Simulation summary

r²SCAN predicts that BeZn₂S₂Se (#119) has an energy of formation of -1.0 eV/atom.
PET-OMat-S (machine-learned potential) gives Cu₃PSSe₃ (#8) an energy of formation of -0.2 eV/atom.
HSE gives SrGe2Se3 (P-3m1) a theoretical band gap of 1.3 eV.
In experiments on CoGa (Pm-3m), the volume is 11.98 Å³/atom (diffraction). GGA-PBEsol gives β-CoGa a volume of 11 Å³/atom.
PET-MAD-S 1.6 (machine-learned potential) predicts that W2Mo3N5 (P-6m2) (remark: without LO-TO splitting) has a top optical phonon of 514 cm-1.
rVV10 predicts that tin selenide (SnSe₂) (#166) has a lowest optical phonon at the zone centre (negative if imaginary) of 91.37 cm⁻¹.
GGA-PBEsol predicts that aluminum niobium oxide (AlNbO₄) (#119) (-2% (001) biaxial strain) has an energy relative to the unstrained cell of 9.997 meV/atom and a mean in-plane stress, positive in tension of -6.853 GPa.
HSE gives intermetallic ScPtPd₂ (#123) (remark: without LO-TO splitting) a top optical phonon of 206 cm-1.
HSE06+BSE gives HfTi₂GeO₈ (#12) a binding energy of the lowest direct exciton of 0.418 eV and a refractive index at 589 nm with excitons of 2.381.
vdW-DF3-opt2 gives Sr2CaBN3 (P4/mmm) (remark: without LO-TO splitting) a top optical phonon of 1668 cm-1.
PBEsol+DMFT predicts that intermetallic Ti₄Pt (#166) has a theoretical band gap of 0.0 eV.
r²SCAN gives intermetallic Ta₂TiIr (#225) a volume of 16 Å³/atom.
r²SCAN predicts that intermetallic Ni₂Ga₂Al (#164) has a volume of 14 Å³/atom.
r²SCAN gives CsNa2P (Pmmn) a mean electron mass of 0.17 m_e.
PET-OMat-S (machine-learned potential) gives Ga₄As₂BiP (#82) (+1.6% (110) biaxial strain) a lowest optical phonon at the zone centre (negative if imaginary) of 60.96 cm⁻¹.
WC predicts that Hf6W3Pd2Au (Cmmm) (remark: doubtful: it includes the strain energy of another functional's geometry) has an energy of mixing from Hf2WPd and Hf2WAu in the P4/mmm structure of 4.190 meV/atom.
r²SCAN+D3(BJ) predicts that RhAsSe (#198) (under an applied pressure of 10 GPa) has a volume of 16 Å³/atom.
GGA-PBEsol predicts that ZrN2O6F2 (P-3m1) has a theoretical band gap of 2.5 eV.
r²SCAN predicts that intermetallic Sc₃Ga (#221) (remark: doubtful) has an electrons' mean free path at 300 K of 1.384 nm.
HSE gives intermetallic HfZr₅Rh₄Cu₂ (#107) (+1.5% (110) biaxial strain) a volume of 18 Å³/atom.
GGA-PBEsol predicts that SrPb5S6 (C2/m) has a volume of 26 Å³/atom.
PBEsol+D3(BJ) gives strontium copper arsenide (SrCuAs) (#194) a density of states within about 0.2 eV of the Fermi level of 0.110 states/eV per atom.
r²SCAN gives Mg₂OS (#59) (under an applied pressure of 4 GPa) a lowest optical phonon at the zone centre (negative if imaginary) of 129.0 cm⁻¹, a mean lattice thermal conductivity at 300 K of 11.94 W/(m K) and a mean lattice thermal conductivity at 300 K with a single isotope of each element of 12.44 W/(m K).
HSE03 predicts that In₂GeS (#166) has a density of states within about 0.2 eV of the Fermi level of 0.364 states/eV per atom and a mean Fermi velocity of 8.953 10⁵ m/s.